Calculated properties

We ran DFT (PBEsol) on cubic CsPbBr3 (Pm-3m) (at 4.5 GPa) and found that its atomic volume is 34.8 Å³/atom. As measured, CsPbBr3 (Pm-3m) at ambient pressure has a volume of 40.45 Å³/atom (diffraction).

We ran r2SCAN meta-GGA on Cu2ZnSnS3Se (P1) (uniaxial [010] strain of +3.6%) and found that its atomic volume is 20.8 Å³/atom.

When Zn4S2SeTe (P3m1) (P3m1 order with 10% unlike pairs) is calculated with Stillinger-Weber (force field), the atomic volume is 22.9 Å³/atom.

When half-Heusler YNiBi (biaxially strained by -3% in the (001) plane) is calculated with PET-OMAD-S (machine-learned potential), the atomic volume is 20.8 Å³/atom.